First-principles data

PET-OMat-S (machine-learned potential) predicts that BaZn₂Sn₂ in P4/nmm ((001) in-plane biaxial strain of +1%) has a volume of 26.7 Å³ per atom. As measured, unstrained BaZn2Sn2 (P4/nmm) has a volume of 24.92 Å³/atom (diffraction).

LDA (VWN) gives FeCo in R3̄m a density of states within about 0.2 eV of the Fermi level of 1.800 states/eV per atom, a mean Fermi velocity of 2.504 10⁵ m/s, a spin polarisation near the Fermi level of 15.86 % and a largest spin moment on one atom of 1.797 μB. In experiments on Fe0.5Co0.5 (B2, Pm-3m), the ordered moment is 3 μB (for Fe, ordered alloy, approximate value, polarised neutron diffraction).

Tersoff (force field) gives GeSi7 in Pm (+3% shear strain between [010] and [100]) a lowest optical phonon at the zone centre (negative if imaginary) of 136.1 cm⁻¹.

r²SCAN+D3(BJ) predicts that cubic AlF₃ ((001) in-plane biaxial strain of +2%) has a volume of 12.2 Å³ per atom. In experiments on unstrained AlF3 (R-3c), the volume is 10.90 Å³/atom (diffraction).

PBE predicts that Ba₂ZrRuO₆ in Fm3̄m (1.5 GPa) has a density of states within about 0.2 eV of the Fermi level of 0.246 states/eV per atom and a largest spin moment on one atom of 1.313 μB.

MACE-MPA-0 (machine-learned potential) gives Cd2SnMgO4 in Pmm2 a shear modulus (Hill average) of 14.08 GPa and a Young's modulus (Hill average) of 38.75 GPa.

SevenNet-0 (machine-learned potential) predicts that La₃FeAl₂O₉ in P4/mmm has a shear modulus (Hill average) of 98.33 GPa, a Young's modulus (Hill average) of 249.9 GPa, an elastic constant C11 of 307.2 GPa, an elastic constant C12 of 116.5 GPa, an elastic constant C13 of 120.7 GPa and an elastic constant C33 of 306.7 GPa.

RPBE predicts that a sheet of VSSe (remark: doubtful) has a magnetic moment of 0.27 μB per atom.

PBEsol gives Ga₂Al₂N₃Sb in Pm ((001) in-plane biaxial strain of -0.75%) a density of states within about 0.2 eV of the Fermi level of 0.100 states/eV per atom, an energy relative to the unstrained cell of 1.300 meV/atom and a mean in-plane stress, positive in tension of -1.919 GPa.

HSEsol gives Sc₃AlN₄ in Cmmm a computed band gap of 1.22 eV.

PBE0@PBE gives In₂GaP₃ in Imm2 (+4.5% [010]/[001] shear strain) a computed band gap of 2.10 eV.

PBE predicts that fluorite-type NiSi₂ (+2% strain applied along the [111] axis) (remark: without LO-TO splitting) has a highest zone-center phonon of 313 cm⁻¹.